Experiment gives Mg3(BO3)2 (Pnnm) a = 4.497, b = 5.398, c = 8.416 Å (diffraction, on the paper's own axes). revPBE gives Mg3(BO3)2 [Pnnm] an a of 4.572 Å, a unit-cell parameter b of 5.518 Å and a lattice parameter c of 8.581 Å. In the lab, Rb2O (Fm-3m) shows a = 6.74 Å (fluorite, X-ray diffraction). MS2 gives antifluorite Rb2O [Fm-3m] an a of 6.714 Å. Measurements on V3Si (Pm-3n) find a formation enthalpy of -163 kJ/mol (give or take 0.018, at 298.15 K, by fluorine combustion calorimetry). r2SCAN+D4 gives cubic V₃Si an E_form of -0.53 eV/atom. In the lab, NiWO4 (P2/c) shows a = 4.599, c = 4.907 Å (monoclinic wolframite, diffraction, on the paper's own axes). r2SCAN0 predicts that NiWO4 [P2/c] has an a of 4.592 Å, a unit-cell parameter b of 5.643 Å, a lattice parameter c of 4.878 Å and a ∠(a, c) of 89.91 deg. vdW-DF2 gives matlockite-type BaClF [P4/nmm] an E_form of -3.65 eV/atom. When HfN (Fm-3m) is measured, a = 4.525 Å. optB86b-vdW predicts that rocksalt HfN [Fm3̄m] has an a of 4.525 Å. vdW-DF-cx predicts that BSb [F4̄3m] has an a of 5.243 Å. Experiment gives Co2FeGe (Fm-3m) a saturation moment per atom of 1.525 μB (polycrystal, magnetometry). LAK gives Heusler Co2FeGe [Fm-3m] a net magnetization of 1.50 μB per atom.